Compound & Symmetry & Theory & Volume per atom [Å3/atom] & experiment \\
\hline
In$_3$P$_2$SCl & Pmn2$_1$ & r²SCAN+rVV10 & 26.8 & - \\
CdAuLa & P-62m & r²SCAN & 25.2 & volume = 24.74 Å³/atom (diffraction) \\
ThSr$_2$S$_3$ & C2/m & PBEsol & 24.6 & - \\
yellow-phase cesium tin triiodide & - & r²SCAN+rVV10 & 43.3 & volume = 43.59 Å³/atom (300 K, diffraction) \\
Nb$_2$SrBa$_3$O$_9$ & P6$_3$/m & r²SCAN+rVV10 & 16.3 & volume = 16.36 Å³/atom (diffraction) \\
AcKO$_2$ & R-3m & r²SCAN & 20.2 & - \\
Pb$_9$AgCs$_3$ & P-62m & r²SCAN & 44.3 & - \\
α-caustic soda & - & HSE06+D3 & 9.9 & NaOH (P21/m): volume = 10.98 Å³/atom (diffraction) \\
TiMoP & P-62m & r²SCAN & 14.3 & - \\
CoTe2 & C2/m & r²SCAN+rVV10 & 21.7 & CoTe2 (Pnnm): volume = 21.60 Å³/atom (diffraction) \\
CsCl-type ZnTi & - & r²SCAN & 15.2 & - \\
AgYTe$_2$ & P3m1 & HSE06 & 32.0 & - \\
K3Na3(NO2)Br5 & P1 & r²SCAN & 26.4 & - \\
germanium(II) chloride (GeCl$_2$) & Pnma & rev-vdW-DF2 & 24.9 & - \\
potassium beryllium phosphate (KBePO$_4$) & Pna2$_1$ & r²SCAN+rVV10 & 12.3 & volume = 12.51 Å³/atom (diffraction) \\
zinc-blende HgSe & F-43m & PBEsol & 28.8 & volume = 28.07 Å³/atom (diffraction) \\
indium monobromide (InBr) & Fm-3m & HSE06+D3 & 38.1 & InBr (Cmcm): volume = 32.67 Å³/atom (diffraction) \\
PtCaBa$_3$ & R3m & r²SCAN & 50.0 & - \\
Cd$_2$GeSiAs$_4$ & I-4 & r²SCAN+rVV10 & 24.3 & - \\
Na$_{13}$C$_4$F$_{12}$ & P4/mmm & r²SCAN & 14.0 & - \\
reedmergnerite (NaSi$_3$BO$_8$) & - & r²SCAN & 11.3 & volume = 11.30 Å³/atom (diffraction) \\
MgInSbTe & P3m1 & r²SCAN+rVV10 & 31.1 & - \\
Ba$_2$AgPF$_2$ & P6$_3$/mmc & BEEF-vdW & 24.3 & - \\
NiSr$_2$LiN$_2$ & Pmmm & HSE06 & 17.3 & - \\